Simulation summary

With r2SCAN+rVV10, we obtain for CsSn2I6 [No. 227] a formation energy of -0.6 eV per atom.

Calculations on ordered ZnTe0.75S0.25 [No. 215] with r2SCAN, of the electrons alone, at long wavelengths yield a refractive index of 2.704 and a linear birefringence of 0.000.

Calculations on KAlSeS [I212121] with PBE yield a crystallographic density Dx of 2.64 g/cm³, an E_hull (compound itself excluded from the hull) of 19 meV/atom and an energy of cohesion of 3.69 eV per atom.

Calculations on K2CuFeF6 [Fm-3m] with r2SCAN yield a volume per atom of 14 Å^3/atom.

Calculations on CuMnVO4 [No. 63] with r2SCAN yield a volume per atom of 11 Å^3/atom. As measured, it has a volume of 11.67 Å³/atom (293 K, diffraction).

Calculations on FeNiB2 [Pmmn] with r2SCAN yield a bulk elastic modulus of 258 GPa.

Calculations on Li2MnSiO4 [I-4] with r2SCAN+U yield a crystallographic density Dx of 3.14 g/cm³ and an E_hull (compound itself excluded from the hull) of 30 meV/atom.

Calculations on CrAt3 [No. 163] with r2SCAN+rVV10 yield a volume per atom of 37 Å^3/atom.

Calculations on arsenic(III) oxide [No. 227] with PBE yield a formation energy of -1.2 eV per atom. When As2O3 (phase not stated) is measured, the formation enthalpy is -653.6 kJ/mol (298 K).

With r2SCAN, we obtain for CaPd3Ga2 [P6/mmm] a total magnetic moment per atom of 0.0 μ_B/atom.

With PBE, we obtain for LiLa2Co6 [No. 141] a total magnetic moment per atom of 0.7 μ_B/atom.

With HSE06, we obtain for CsBiTe4 [P4/nbm] a calculated Eg^dir of 0.67 eV.